Computed values

Compound  Space group  System  Method  Remark  Result  expt.
boron subphosphide  #166  external pressure of 6 GPa  GGA-PBE  without LO-TO splitting  highest-frequency Γ mode without LO–TO splitting 1077 cm⁻¹  -
Cd5S2SeTe2  #160  -  DFT-LDA  -  ΔE_f -0.44 eV/atom  -
CeOTe  #156  +1.6% (11-20) biaxial strain, out-of-plane dimension fixed  GGA-PBE  doubtful  electronic DOS in a window of about ±0.2 eV centered on the Fermi energy 0.721 states/eV per atom; DOS spin polarization near E_F 37.18 %  -
Pt2Cu3Al5  #123  +0.75% isotropic strain within the (001) plane  GGA-PBE  -  E(ε) − E(0) 0.575 meV/atom; mean in-plane stress σ_∥ (positive = tensile) 0.532 GPa  -
PtPd2NiSi2  #115  +0.75% isotropic strain within the (100) plane  r2SCAN meta-GGA  -  electronic DOS in a window of about ±0.2 eV centered on the Fermi energy 0.503 states/eV per atom  -
K2SrH2Br2  #123  external pressure of 4 GPa  PET-OMAD-S+D3(BJ) (machine-learned potential)  -  lowest zone-center optical phonon frequency (negative if imaginary) -377.0 cm⁻¹  -
In3BP4  P-43m  -  WC  -  CBM effective mass 0.27 m_e  -
Pd2Ir2GeSi3  #6  -  GGA-PBE  -  computed bandgap 0.00 eV  -
VWGe2Si2  P4/mmm  -  r2SCAN meta-GGA  -  electronic DOS in a window of about ±0.2 eV centered on the Fermi energy 0.326 states/eV per atom  -
HfTiGe2Si2  #22  -3% axial strain in the [100] direction  GGA-PBEsol  doubtful  E(ε) − E(0) 11.68 meV/atom  -
MgCu2ZnO4  Pm  -  vdW-DF  -  computed bandgap 0.00 eV  -
AuAlTe2  #187  -  PBE+D3(BJ)  -  mean atomic volume 31.8 Å^3/atom  -
Hg3SeTe2  P3m1  -  GGA-PBE  doubtful: the k-mesh, or the interpolation on it, may be too coarse  S-wave velocity of the polycrystalline material 1.289 km s⁻¹; θ_D^el 132.2 K  -
Cd3S2Se  #5  -  GW (G₀W₀@PBE)  -  computed bandgap 1.18 eV  -
InAlPAs  #156  +1% isotropic strain within the (0001) plane  PBE0@PBE  -  computed direct gap E_g,dir 2.543 eV  -
Mg4TeSe3  P-43m  -  GGA-PBEsol  without LO-TO splitting  highest-frequency Γ mode without LO–TO splitting 312 cm⁻¹  -
aluminium sulfide  #148  constrained to the Cr2S3 lattice  GGA-PBE  -  mean NN distance 2.357 Å; average Al-site bond length (6 nearest neighbors) 2.390 Å  -
Y3AlO6  #8  -  GGA-PBE  doubtful: it includes the strain energy of another functional's geometry  ΔE_f -3.23 eV/atom  -
WMo3S8  #25  -  PET-OMat-S+D3(BJ) (machine-learned potential)  without LO-TO splitting  highest-frequency Γ mode without LO–TO splitting 461 cm⁻¹  -
LiMgSb  P4/nmm  -  PBE+D3(BJ)  -  ΔE_f -0.54 eV/atom  -
La3TiAl2O9  #123  -  GGA-PBE  -  electronic DOS in a window of about ±0.4 eV centered on the Fermi energy 0.202 states/eV per atom; DOS spin polarization near E_F 29.18 %; max. atomic spin moment m_s 0.512 Bohr magnetons  -
TaMoN2  #164  -  PET-OMat-S (machine-learned potential)  -  mean atomic volume 10.5 Å^3/atom  -
TaPO5  #15  constrained to the VPO5 lattice  LAK  doubtful  hole effective mass m_h* harmonically averaged over directions 1.356 m_e  -
Heusler Rh2MnSi  -  -  GGA-PBEsol  -  mean atomic volume 12.9 Å^3/atom  -
gadolinium cuprate  #139  -1.5% isotropic strain within the (001) plane  GGA-PBE  -  max. atomic spin moment m_s 6.766 Bohr magnetons; E(ε) − E(0) 7.874 meV/atom; mean in-plane stress σ_∥ (positive = tensile) -6.217 GPa  -
silver plumbite  #15  -  HSE03  -  computed bandgap 2.04 eV  -
NiCu  #129  -  GGA-PBE  -  electronic DOS in a window of about ±0.2 eV centered on the Fermi energy 1.085 states/eV per atom; mean Fermi velocity ⟨v_F⟩ 2.594 10⁵ m/s; DOS spin polarization near E_F -59.85 %; max. atomic spin moment m_s 0.427 Bohr magnetons; Drude ħω_p (rms average over x, y and z) 5.467 eV; ab-plane unscreened plasma frequency 5.608 eV  -
hexagonal molybdenum phosphide  -  +3.6% isotropic strain within the (0001) plane  GGA-PBE  -  mean atomic volume 15.2 Å^3/atom  unstrained MoP (P-6m2): volume 14.35 Å³/atom (diffraction)
CdIn2GeO6  #146  -  GGA-PBEsol  -  mean atomic volume 12.1 Å^3/atom  -
zinc sulphate  #216  external pressure of 4.5 GPa  GGA-PBE  -  CBM effective mass 0.53 m_e  -
B1 silicon carbide  -  -  non-SCC DFTB (tight binding)  doubtful: it includes the strain energy of another functional's geometry  E − E(Pmm2) 958.1 meV/atom  -
Mg8Fe3Sn  P63cm  -  GGA-PBE  -  mean atomic volume 19.5 Å^3/atom  -